Within HSE06+D3(BJ), B-Nb2O5 (uniaxial strain ε = -0.8% along [010]) is found to have a theoretical smallest direct gap of 4.197 eV. In experiments on unstrained Nb2O5 (orthorhombic T-phase, Pbam), the band gap is 3.42 eV (powder, UV-vis spectroscopy).
2H-SiC [P63mc, No. 186] (biaxial ε∥ = -1.5%, (0001) plane) was studied in PBE0@PBE, where its theoretical smallest direct gap equals 5.958 eV. Experiment gives unstrained SiC (3C, F-43m) a smallest direct gap of 5.8 eV (X5v-X1c critical point transition, assigned with band calculation, reflectivity).